First-principles data

Q: What does PBE give for BAlSb2 (space group R3m) (+1% biaxial strain in the (0001) plane, other dimensions held)?
A: The energy relative to the unstrained cell is 2.116 meV/atom and the mean in-plane stress, positive in tension is 1.364 GPa.

Task: estimate the LDA result for tetragonal TiMn4Al8 (space group I4/mmm) (shear strain of +4.5% between the [110] and [001] directions).
Answer: density of states within about 0.4 eV of the Fermi level 0.756 states/eV per atom

Task: estimate the PBE+D3(BJ) result for trigonal In4Se3S (space group P3m1).
Answer: lattice constant a 3.986 Å, lattice constant c 16.41 Å, density 5.355 g/cm³ and mean distance to the nearest neighbour 2.624 Å

Experiment gives Zr5Sn3 (P63/mcm) a formation enthalpy of -569.6 kJ/mol (direct synthesis calorimetry).
Task: estimate the MS2 result for Zr5Sn3 (space group P63/mcm) (remark: doubtful: it includes the strain energy of another functional's geometry).
Answer: formation energy -0.7 eV/atom